Tm₂O₃ (thulium(III) oxide) (Ia3̄) by HSE06 → high-frequency dielectric constant 3.53, real part of the refractive index 1.88, Δn 0.000, sub-gap reflectivity R 0.093, electronic polarizability αe 7.64 Å³ per formula unit; vs expt.: refractive index 1.951 (C, at 589 nm)
scheelite-type strontium chromate by HSE06 → high-frequency dielectric constant 3.42, real part of the refractive index 1.85, Δn 0.015, sub-gap reflectivity R 0.089, electronic polarizability αe 8.84 Å³ per formula unit; vs expt.: SrCrO4 (P21/c): refractive index 2.01
YbNbO₄ (ytterbium niobate) (C2/c) by r2SCAN and HSE06 → high-frequency dielectric constant 4.38, ionic dielectric constant ε_ion 14.8, real part of the refractive index 2.09, Δn 0.098, sub-gap reflectivity R 0.125, electronic polarizability αe 9.03 Å³ per formula unit
CH5FO4PSc (P212121) by HSE06 → high-frequency dielectric constant 2.52, real part of the refractive index 1.59, Δn 0.011, sub-gap reflectivity R 0.052, electronic polarizability αe 10.3 Å³ per formula unit
BaS₃ (barium trisulfide) (P4̄2₁m) by r2SCAN and r2SCAN+rVV10 → high-frequency dielectric constant 5.61, ionic dielectric constant ε_ion 5.53, real part of the refractive index 2.37, Δn 0.151, sub-gap reflectivity R 0.165, electronic polarizability αe 14.2 Å³ per formula unit
K3 O8 P2 Sc1 (P3̄) by HSE06 → high-frequency dielectric constant 2.64, real part of the refractive index 1.62, Δn 0.042, sub-gap reflectivity R 0.057, electronic polarizability αe 16.5 Å³ per formula unit
Sn3BrF5 (P21/c) by r²SCAN → high-frequency dielectric constant 3.91, ionic dielectric constant ε_ion 23.0, real part of the refractive index 1.98, Δn 0.044, sub-gap reflectivity R 0.108, electronic polarizability αe 20.7 Å³ per formula unit
Ag1 Cu2 F8 Pd1 (C2/m) by HSE06 → high-frequency dielectric constant 3.99, real part of the refractive index 2.00, Δn 0.436, sub-gap reflectivity R 0.111, electronic polarizability αe 18.4 Å³ per formula unit
ordered inverse spinel zinc orthostannate (P4₁22) by HSE06 → high-frequency dielectric constant 3.81, real part of the refractive index 1.95, Δn 0.002, sub-gap reflectivity R 0.104, electronic polarizability αe 9.35 Å³ per formula unit; vs expt.: Zn2SnO4 (Fd-3m): electronic permittivity 4.06 (film, optical reflectance), refractive index 2
Cr1 O8 Sc2 Te1 (Cmmm) by HSE06 → high-frequency dielectric constant 4.85, real part of the refractive index 2.20, Δn 0.458, sub-gap reflectivity R 0.141, electronic polarizability αe 18.1 Å³ per formula unit
C1 N6 Si4 Y2 (P2₁/c) by r²SCAN → high-frequency dielectric constant 5.23, ionic dielectric constant ε_ion 11.2, real part of the refractive index 2.29, Δn 0.040, sub-gap reflectivity R 0.153, electronic polarizability αe 21.2 Å³ per formula unit
C₃H₃MnNaO₆ (P2₁3) by r2SCAN+U+rVV10 and HSE06 → high-frequency dielectric constant 2.11, ionic dielectric constant ε_ion 1.96, real part of the refractive index 1.45, Δn 0.000, sub-gap reflectivity R 0.034, electronic polarizability αe 12.0 Å³ per formula unit
Ge3 Nb1 O9 Rb1 (P6̄c2) by r²SCAN → high-frequency dielectric constant 3.14, ionic dielectric constant ε_ion 6.70, real part of the refractive index 1.77, Δn 0.101, sub-gap reflectivity R 0.078, electronic polarizability αe 22.0 Å³ per formula unit
wurtzite AlP (P63mc) by r²SCAN → high-frequency dielectric constant 7.38, ionic dielectric constant ε_ion 2.20, real part of the refractive index 2.72, Δn 0.054, sub-gap reflectivity R 0.213, electronic polarizability αe 6.68 Å³ per formula unit; vs expt.: AlP (F-43m): electronic permittivity 7.54; AlP (zincblende, F-43m): refractive index 3.027 (300 K)
Al1 In1 P2 (P4̄m2) by HSE06 → high-frequency dielectric constant 8.08, real part of the refractive index 2.84, Δn 0.019, sub-gap reflectivity R 0.230, electronic polarizability αe 15.4 Å³ per formula unit; vs expt.: Al1 In1 P2 (alloy, F-43m): refractive index 2.9251 (film, at 1735.21 nm, spectroscopic ellipsometry at 1.735 µm)
H2 O6 S1 Th1 (Pnma) by HSE06 → high-frequency dielectric constant 2.72, real part of the refractive index 1.65, Δn 0.026, sub-gap reflectivity R 0.060, electronic polarizability αe 11.0 Å³ per formula unit
Ca3 S2 Se1 (Immm) by HSE06 → high-frequency dielectric constant 4.62, real part of the refractive index 2.15, Δn 0.002, sub-gap reflectivity R 0.133, electronic polarizability αe 18.9 Å³ per formula unit
Ba2 Hf1 O1 S3 (Immm) by r²SCAN → high-frequency dielectric constant 5.39, real part of the refractive index 2.32, Δn 0.158, sub-gap reflectivity R 0.158, electronic polarizability αe 24.1 Å³ per formula unit, highest polar longitudinal optical phonon frequency 524 cm^-1
Ag1 K2 S4 Ta1 (Fddd) by r2SCAN and r2SCAN+rVV10 (remark: has imaginary modes) → high-frequency dielectric constant 4.03, real part of the refractive index 2.01, Δn 0.275, sub-gap reflectivity R 0.112, electronic polarizability αe 25.9 Å³ per formula unit, highest polar longitudinal optical phonon frequency 428 cm^-1
Al2 Cu2 Se3 Te1 (C2) by HSE06 → high-frequency dielectric constant 6.73, real part of the refractive index 2.59, Δn 0.006, sub-gap reflectivity R 0.197, electronic polarizability αe 28.8 Å³ per formula unit
Ba1 Mg1 O8 Se2 (R3̄) by r²SCAN → high-frequency dielectric constant 2.91, ionic dielectric constant ε_ion 5.30, real part of the refractive index 1.71, Δn 0.048, sub-gap reflectivity R 0.068, electronic polarizability αe 15.3 Å³ per formula unit
half-Heusler TaFeSb (F-43m) by HSE06 → high-frequency dielectric constant 17.7, real part of the refractive index 4.21, Δn 0.000, sub-gap reflectivity R 0.379, electronic polarizability αe 10.5 Å³ per formula unit
Ca1 F6 Fe1 Sn1 (P4₂nm) by r2SCAN+U and HSE06 (remark: has imaginary modes) → high-frequency dielectric constant 2.50, real part of the refractive index 1.58, Δn 0.021, sub-gap reflectivity R 0.051, electronic polarizability αe 11.3 Å³ per formula unit, highest polar longitudinal optical phonon frequency 512 cm^-1
O1 S2 Y2 (P2₁/c) by HSE06 → high-frequency dielectric constant 5.45, real part of the refractive index 2.33, Δn 0.075, sub-gap reflectivity R 0.160, electronic polarizability αe 13.8 Å³ per formula unit
orthorhombic inverse perovskite Sr₃SiO by r2SCAN and r2SCAN+rVV10 → high-frequency dielectric constant 11.4, ionic dielectric constant ε_ion 15.6, real part of the refractive index 3.37, Δn 0.026, sub-gap reflectivity R 0.294, electronic polarizability αe 23.4 Å³ per formula unit
K2ZrF6 (Cmcm) by HSE06 → high-frequency dielectric constant 2.18, real part of the refractive index 1.48, Δn 0.018, sub-gap reflectivity R 0.037, electronic polarizability αe 8.73 Å³ per formula unit; vs expt.: K2ZrF6 (monoclinic, C2/c): refractive index 1.465
Ag1 Te1 Tl1 (Pnma) by HSE06 → high-frequency dielectric constant 14.2, real part of the refractive index 3.76, Δn 0.314, sub-gap reflectivity R 0.336, electronic polarizability αe 16.1 Å³ per formula unit
B3 H12 Li2 Rb1 (P6₂22) by r²SCAN (remark: has imaginary modes) → high-frequency dielectric constant 2.40, real part of the refractive index 1.55, Δn 0.004, sub-gap reflectivity R 0.047, electronic polarizability αe 13.6 Å³ per formula unit, highest polar longitudinal optical phonon frequency 2481 cm^-1
Pd3P2S8 (P-3m1) by r2SCAN and r2SCAN+rVV10 → high-frequency dielectric constant 6.45, ionic dielectric constant ε_ion 0.82, real part of the refractive index 2.54, Δn 0.051, sub-gap reflectivity R 0.189, electronic polarizability αe 45.7 Å³ per formula unit
Ag2 Cd1 S2 Se2 Sn1 (C2) by r2SCAN and r2SCAN+rVV10 → high-frequency dielectric constant 7.97, ionic dielectric constant ε_ion 3.06, real part of the refractive index 2.82, Δn 0.071, sub-gap reflectivity R 0.227, electronic polarizability αe 34.3 Å³ per formula unit
O4 Se4 Ti1 Y4 (C2/m) by HSE06 → high-frequency dielectric constant 6.67, real part of the refractive index 2.58, Δn 0.631, sub-gap reflectivity R 0.195, electronic polarizability αe 38.8 Å³ per formula unit
β-Li3TaO4 (C2/c) by r²SCAN → high-frequency dielectric constant 3.57, ionic dielectric constant ε_ion 13.8, real part of the refractive index 1.89, Δn 0.108, sub-gap reflectivity R 0.095, electronic polarizability αe 8.19 Å³ per formula unit